First-principles data

formula  symmetry  system  method  result  experimental value
t-lanthanum orthovanadate  -  -  DFT (r2SCAN)  cell length a 7.462 Å; lattice parameter c 6.549 Å  a = 7.458, c = 6.542 Å (X-ray diffraction)
Sc6PtTe2  P-62m  (10-10) surface, 13.4 Å film  hybrid DFT (HSE06)  computed band gap 0.00 eV  -